Benchmark for PbCl2-type ThS2

Debye temperature: calculated: r2SCAN 267 K | experiment: 380 K (PbCl2 type, calorimetric, derived from heat capacity at 51 to 298 K)
Volume: calculated: HSE06 22.3 Å³/atom; PBEsol 21.66 Å³/atom; rVV10 23.19 Å³/atom; LDA 21.27 Å³/atom; BEEF-vdW 22.85 Å³/atom; r2SCAN 22.63 Å³/atom; MS2 22.18 Å³/atom; PET-OMat (a learned potential that was trained on PBE), at its own relaxed structure and not DFT's 22.55 Å³/atom; LAK 23.54 Å³/atom; RPBE 23.14 Å³/atom; AM05 21.71 Å³/atom; vdW-DF2 24.53 Å³/atom; r2SCAN+rVV10 22.37 Å³/atom; PBE 22.56 Å³/atom | experiment: 22.25 Å³/atom (diffraction)
Formation energy: calculated: rev-vdW-DF2 -2.135 eV/atom; HSE06 -2.229 eV/atom; PBE0 -2.267 eV/atom; r2SCAN0 -2.45 eV/atom; HSE06, corrected for spin-orbit coupling -2.226 eV/atom; vdW-DF-cx -2.122 eV/atom; r2SCAN -2.302 eV/atom; BEEF-vdW -2.053 eV/atom; PET-OMATPES (a learned potential that was trained on r2SCAN), at its own relaxed structure and not DFT's -2.295 eV/atom; LDA -2.109 eV/atom; vdW-DF2 -2.212 eV/atom; PBE -2.005 eV/atom; PBEsol -2.057 eV/atom; revTPSS -2.079 eV/atom | experiment: -626.3 kJ/mol, or -2.164 eV/atom (formation enthalpy, 298 K); -149.3 kcal/mol, or -2.158 eV/atom (formation enthalpy, 298 K, emf); -627.6 kJ/mol, or -2.168 eV/atom (formation enthalpy, orthorhombic, 298 K); -627 kJ/mol, or -2.17 eV/atom (formation enthalpy, orthorhombic)
Cohesive energy: calculated: r2SCAN+rVV10 6.5 eV/atom; r2SCAN 6.25 eV/atom | experiment: 6.15 eV per atom (heats of formation)
Bulk modulus: calculated: r2SCAN 96 GPa | experiment: 195 GPa
Density: calculated: HSE06 7.35 g/cm³; PBEsol 7.57 g/cm³; HSEsol 7.53 g/cm³; r2SCAN+rVV10 7.33 g/cm³; r2SCAN 7.24 g/cm³; optB86b-vdW 7.38 g/cm³ | experiment: 7.3 g/cm³ (pycnometry)